Calculated properties

r²SCAN predicts that K2In2SnO6 in C2/m has a magnetic moment per atom of 0.00 μB per atom.

r²SCAN gives MgSO4 in Cmcm a magnetic moment per atom of 0.00 μB per atom.

HSE predicts that AgMg2AlSe4 in I-42m has a magnetic moment per atom of 0.00 μB per atom.

r²SCAN gives HoPt in Cmcm (remark: 4f moments left out) a magnetic moment per atom of 0.00 μB per atom.

HSE06+D3 predicts that Lu2CI2 in R-3m has a magnetic moment per atom of 0.00 μB per atom.

r²SCAN predicts that ZrNb2C2 in R-3m has a magnetic moment per atom of 0.00 μB per atom.

r²SCAN predicts that La2WO6 in Pmn2_1 has a magnetic moment per atom of 0.00 μB per atom.

r²SCAN gives Mg3Rh4Sb in R-3m a magnetic moment per atom of 0.00 μB per atom.

r²SCAN gives Nb4AlC2 in P63/mmc a magnetic moment per atom of 0.00 μB per atom.

r2SCAN+rVV10 gives Ba5Bi2O2 in Cc a magnetic moment per atom of 0.00 μB per atom.

r2SCAN+rVV10 predicts that Tl3AgTe2 in P2_1/c has a magnetic moment per atom of 0.00 μB per atom.

r²SCAN predicts that TiNbAlC in P-3m1 has a magnetic moment per atom of 0.00 μB per atom.

r²SCAN predicts that Sc3Al5O12 in Ia-3d has a magnetic moment per atom of 0.00 μB per atom.

r²SCAN predicts that Cs2Pt3Se4 in Fmmm has a magnetic moment per atom of 0.00 μB per atom.

HSE06+D3 gives Rb2Sb4S7 in P-1 a magnetic moment per atom of 0.00 μB per atom.

optB86b-vdW predicts that InAsSe in Pnma has a magnetic moment per atom of 0.00 μB per atom.

rev-vdW-DF2 gives Ho2CF2 in P-3m1 (remark: 4f moments left out) a magnetic moment per atom of 0.00 μB per atom.

r2SCAN+rVV10 predicts that RbCaCl3 in R-3c has a magnetic moment per atom of 0.00 μB per atom.

r²SCAN predicts that Y3SnSe2 in C2/c has a magnetic moment per atom of 0.00 μB per atom.

r²SCAN predicts that Mo2N in I4_1/amd has a magnetic moment per atom of 0.00 μB per atom.

r²SCAN gives Pr3Co13B2 in P6/mmm (remark: 4f moments left out; the magnetic order is undecided) a magnetic moment per atom of 0.95 μB per atom. Experiment gives it a saturation moment per atom of 1.111 μB (5 K, saturation magnetisation).

r2SCAN+D4 predicts that beta′-As2Te3 in P21/m has a magnetic moment per atom of 0.00 μB per atom.

r²SCAN predicts that Ag2InAlSe4 in I-4 has a magnetic moment per atom of 0.00 μB per atom.

r2SCAN+rVV10 predicts that Y3GaO6 in Cmc2_1 has a magnetic moment per atom of 0.00 μB per atom.

HSE predicts that lithiowodginite (LiTa3O8) has a magnetic moment per atom of 0.00 μB per atom.

HSE predicts that YAP (YAlO3) has a magnetic moment per atom of 0.00 μB per atom.

r²SCAN gives Ga7AlSb8 in F-43m a magnetic moment per atom of 0.00 μB per atom.

HSE gives Li2SrSnTe4 in I-42m a magnetic moment per atom of 0.00 μB per atom.

r²SCAN gives Ba3Au8 in Immm a magnetic moment per atom of 0.00 μB per atom.

r2SCANh predicts that CdInAsS in R3m has a magnetic moment per atom of 0.00 μB per atom.

r²SCAN gives Sc4Pt3Ga in Im-3m a magnetic moment per atom of 0.00 μB per atom.

optB86b-vdW predicts that SbTe5 in P2/m has a magnetic moment per atom of 0.00 μB per atom.